rhombohedral magnesium titanium oxide MgTiO3 (space group R3c), at the lattice parameters of MgSiO3 | DFT (r2SCAN) | computed minimum direct band gap: 4.354 eV; vs measured: unstrained MgTiO3 (geikielite, R-3): band gap = 3.7 eV
NiAg3 (space group P4/mmm), -0.5% uniaxial strain along [110] | EAM (force field) | frequency of the lowest Γ-point optical mode (negative values denote imaginary frequencies): 83.12 cm^-1
sulvanite-type Cu3TaS4 | DFT-PBE | enthalpy of formation: -0.62 eV atom⁻¹
monoclinic niobium titanium silicide NbTiSi4 (space group C2/m), ε_biax = -0.75% in the (001) plane | DFT (r2SCAN) | atomic volume: 14.4 A^3/atom
tetragonal magnesium lanthanum lutetium oxide MgLaLuO4 (space group I4mm) | mBJ | electron band mass: 1.72 m_e
monoclinic ordered Hf0.5Zr0.5O2 (space group Pc), at a pressure of 7.5 GPa | MACE-MPA-0 (machine-learned potential) | atomic volume: 11.5 A^3/atom
trigonal lanthanum scandium oxide LaScO3 (space group P3m1) | DFT-PBE | calculated density: 5.431 g cm⁻³ | mean nearest-neighbour distance: 2.197 Å | unit cell dimension a: 3.711 Å | unit cell dimension c: 5.945 Å | avg. NN distance at the Sc site (4 neighbors): 2.112 Å; vs measured: LaScO3 (perovskite, Pnma): density = 5.786 g/cm³ (from unit-cell volume)
orthorhombic intermetallic MnCoPtNi (space group Pmmm) | DFT-PBE | magnetization M: 1.10 μB per atom
hexagonal intermetallic Mg2PtHg (space group P63/mmc) | PET-OMAD-S (machine-learned potential) | enthalpy of formation: -0.44 eV atom⁻¹
HfZr2Nb2C2N3 (space group Imm2), +2.4% uniaxial strain along [100] | MACE-MPA-0 (machine-learned potential) | atomic volume: 12.0 A^3/atom
cubic Na3SbO4 (space group I-43m) | revPBE | hole conductivity effective mass (directional harmonic mean): 2.279 m_e
orthorhombic indium gallium oxide InGaO3 (space group Pnma), at the lattice parameters of ScGaO3 | DFT (LDA) | computed minimum direct band gap: 1.865 eV; vs measured: unstrained InGaO3 (β-Ga2O3 type, C2/m): band gap = 3.3 eV (approximate)
Cu2Sb (space group P4/nmm), +1.5% biaxial strain in the (001) plane, other dimensions held | DFT (LDA) | computed E_g: 0.00 eV; vs measured: unstrained Cu2Sb (P4/nmm): band gap = 0 eV (a metal, no gap)
hexagonal YAlO3 (space group P63/mmc) | DFT (LDA) | atomic volume: 11.4 A^3/atom; vs measured: volume = 12.34 Å³/atom (diffraction)
orthorhombic lithium nickel vanadium oxide LiNiVO4 (space group Cmcm), applied [010]–[100] shear of +3.6% | PBE+U | highest spin moment of any atom: 1.754 Bohr magnetons
cubic ordered BaZr0.5Ti0.5O3 (space group Fm-3m) | MACE-MPA-0 (machine-learned potential) | frequency of the lowest Γ-point optical mode (negative values denote imaginary frequencies): 59.30 cm^-1